* orthorhombic perovskite sodium antimonate: r2SCAN lattice constant a 5.462 Å, lattice constant b 7.672 Å, lattice constant c 5.383 Å, density 5.675 g/cm³, mean distance to the nearest neighbour 2.041 Å, shortest distance between two atoms 1.978 Å [experiment: a = 5.438, b = 7.662, c = 5.382 Å (diffraction, on the paper's own axes); NaSbO3 (brizziite, R-3): density 4.82 g/cm³ (specific gravity)]
* orthorhombic IrCoCu₂Al₄ (Cmm2, No. 35), palladium replacing copper (Pd_Cu), 1 out of 8: PBEsol lattice constant a 5.033 Å, lattice constant b 7.997 Å, lattice constant c 5.097 Å, mean distance from the doped site to its 12 nearest neighbours 2.670 Å, change in volume per atom 0.793 %
* trigonal InAlAsSb (P3m1, No. 156), germanium replacing aluminum (Ge_Al) (site 3 of 3), 1 out of 9: r2SCAN lattice constant a 4.346 Å, lattice constant c 21.30 Å, mean distance from the doped site to its 4 nearest neighbours 2.653 Å, change in volume per atom 0.458 %
* cubic barium zirconate (Pm3̄m, No. 221), scandium replacing zirconium (Sc_Zr), 1 out of 8: PBE lattice constant a 4.230 Å, mean distance from the doped site to its 6 nearest neighbours 2.134 Å, change in volume per atom -0.040 %
* tetragonal LiH₂N (P4₂/ncm, No. 138): PBE+D3(BJ) lattice constant a 3.564 Å, lattice constant c 8.769 Å
* wurtzite gallium nitride: PBEsol lattice constant a 3.182 Å, lattice constant c 5.184 Å [experiment: a = 3.189, c = 5.184 Å (α)]
* Sn2S2SeTe (P3m1), under +1% of biaxial strain in the (0001) plane (on the ordered crystal's own axes): PBE+D3(BJ) lattice constant a 3.837 Å, lattice constant c 11.90 Å
* cubic YIn₃N₄ (Pm3̄m, No. 221), germanium replacing nitrogen (Ge_N) (next to 6 In), 1 out of 16: r2SCAN lattice constant a 4.808 Å, mean distance from the doped site to its 6 nearest neighbours 2.584 Å, change in volume per atom 4.852 %
* cubic Ca₃AuN (Pm3̄m, No. 221): PBEsol lattice constant a 4.765 Å [experiment: a = 4.822 Å (diffraction)]
* Li2Ga (Cmcm): r2SCAN lattice constant a 4.505 Å, lattice constant b 9.335 Å, lattice constant c 4.310 Å [experiment: a = 4.562, b = 9.542, c = 4.364 Å (X-ray diffraction, on the paper's own axes)]
* orthorhombic HfTi₂N₃ (Immm, No. 71): PBE lattice constant a 3.089 Å, lattice constant b 4.361 Å, lattice constant c 9.264 Å
* cubic NiCu₂ (Fm3̄m, No. 225): PBE lattice constant a 5.493 Å, density 7.447 g/cm³, mean distance to the nearest neighbour 2.378 Å, shortest distance between two atoms 2.378 Å